2H delafossite copper gallium oxide by PET-OMAD-S (machine-learned potential) => incompressibility 162 GPa; vs experimental value: CuGaO2 (delafossite, R-3m): bulk modulus 202 GPa (powder)
cubic barium (Ba) (No. 229) by LDA => mean atomic volume 49.7 Å³/atom; vs experimental value: volume 62.50 Å³/atom (5 K, diffraction)
HfWC (P3m1) by PBEsol (remark: doubtful) => room-temperature resistivity 89.8 uOhm cm
trigonal ordered Mg$_{0.5}$Cd$_{0.5}$Se (No. 156) by HSE06@PBE => computed minimum direct energy gap 2.251 eV
cadmium telluride (CdTe), +1.5% biaxial strain in the (001) plane, other dimensions held by PBE+D3(BJ) => harmonic average of the effective mass of holes over crystal directions 0.145 m₀; vs experimental value: unstrained CdTe (F-43m): hole mass 0.63 m_e
B1 zirconium carbide, at 3 GPa by r2SCAN => mean atomic volume 12.9 Å³/atom; vs experimental value: ZrC (Fm-3m) at ambient pressure: volume 12.98 Å³/atom (298 K, diffraction)
iridium (Ir) by WC => density of states N(E) averaged over approximately E$_F$ ± 0.2 eV 0.895 states/eV per atom, mean Fermi speed 8.022 10⁵ m/s, direction-averaged Drude plasma frequency 10.71 eV, bulk resistivity × MFP, directional mean 3.704 10⁻¹⁶ Ω m²; vs experimental value: Ir (Fm-3m): product of resistivity and mean free path 3.8 10⁻¹⁶ Ω m² (film, 295 K, by Fuchs' model, Fuchs-Sondheimer fit of resistivity against thickness)
rock-salt scandium arsenide, -1.2% biaxial strain in the (001) plane by PBEsol => density of states N(E) averaged over approximately E$_F$ ± 0.2 eV 0.138 states/eV per atom, direction-averaged Drude plasma frequency 3.234 eV, basal-plane Drude plasma energy ħω_p 3.254 eV, ħω_p,c 3.193 eV, bulk resistivity × MFP, directional mean 35.51 10⁻¹⁶ Ω m², ab-plane ρ × λ 35.10 10⁻¹⁶ Ω m²
galena (PbS) (Fm-3m), +2.4% biaxial strain in the (001) plane by PBEsol (remark: without LO-TO splitting) => ω$_{max}$(Γ) 75 1/cm; vs experimental value: unstrained PbS (Fm-3m): highest zone-centre phonon 65.04 cm⁻¹ (300 K, zone-centre TO phonon)
tetragonal scandium tantalate (ScTaO$_4$) (No. 119) by MACE-MPA-0 (machine-learned potential) => shear modulus (VRH average) 55.52 GPa, modulus of elasticity (Hill average) 149.8 GPa, second-order elastic constant C$_{11}$ 337.2 GPa, second-order elastic constant C$_{12}$ 103.9 GPa, second-order elastic constant C$_{13}$ 116.4 GPa, second-order elastic constant C$_{33}$ 189.5 GPa
tetragonal TaHfWC$_3$ (No. 107) by PBEsol => density of states N(E) averaged over approximately E$_F$ ± 0.2 eV 0.326 states/eV per atom, shear modulus (VRH average) 206.1 GPa, modulus of elasticity (Hill average) 511.4 GPa, second-order elastic constant C$_{11}$ 581.7 GPa, second-order elastic constant C$_{12}$ 273.4 GPa, second-order elastic constant C$_{13}$ 129.0 GPa
rock-salt calcium telluride, at 1 GPa by SevenNet-0+D3(BJ) (machine-learned potential) => mean atomic volume 30.7 Å³/atom; vs experimental value: CaTe (Fm-3m) at ambient pressure: volume 31.93 Å³/atom (diffraction)
HfMoN2 (P-6m2) by PBEsol => formation energy from the elements -0.99 eV atom⁻¹
aluminum antimonide (AlSb) by PET-OMAD-S (machine-learned potential) => incompressibility 47 GPa; vs experimental value: bulk modulus 58.2 GPa
GaAl2AsSb2 (Cm) by PET-MAD-S 1.6 (machine-learned potential) => shear modulus (VRH average) 31.98 GPa, modulus of elasticity (Hill average) 80.43 GPa, polycrystalline Poisson's ratio ν (Hill average) 0.257, theoretical Vickers hardness (H$_v$, empirical model) 4.830 GPa, polycrystalline longitudinal elastic wave velocity v$_l$ 4.648 km s⁻¹, aggregate shear-wave velocity V$_S$ 2.657 km s⁻¹
wurtzite zinc sulfide (No. 186) by PBEsol => mean atomic volume 19.2 Å³/atom; vs experimental value: volume 19.81 Å³/atom (diffraction)
antifluorite rubidium sulfide by PET-OMAD-S (machine-learned potential) (remark: without LO-TO splitting) => ω$_{max}$(Γ) 146 1/cm
Hf (P6/mmm) by PBEsol => room-temperature resistivity 32.3 uOhm cm; vs experimental value: Hf (P63/mmc): resistivity 32 μΩ cm (298 K)
rhombohedral Al4C3 (R-3m) by PET-OMat-S (machine-learned potential) => mean atomic volume 11.7 Å³/atom; vs experimental value: volume 11.42 Å³/atom (diffraction)
layered hexagonal MgMoN$_2$, -2% biaxial strain in the (0001) plane by LDA => computed minimum direct energy gap 1.779 eV
B2 TiRu by r2SCAN => mean atomic volume 14.4 Å³/atom; vs experimental value: volume 14.42 Å³/atom (diffraction)
hexagonal Au$_2$PdSn (No. 187) by MACE-MPA-0 (machine-learned potential) (remark: without LO-TO splitting) => ω$_{max}$(Γ) 151 1/cm
cubic trinickel silicide (Ni$_3$Si) (No. 221), +1.6% uniaxial strain along [111], other dimensions held by PET-MAD-S 1.6 (machine-learned potential) (remark: without LO-TO splitting) => ω$_{max}$(Γ) 321 1/cm
rhombohedral sodium azide by AM05 => mean atomic volume 15.4 Å³/atom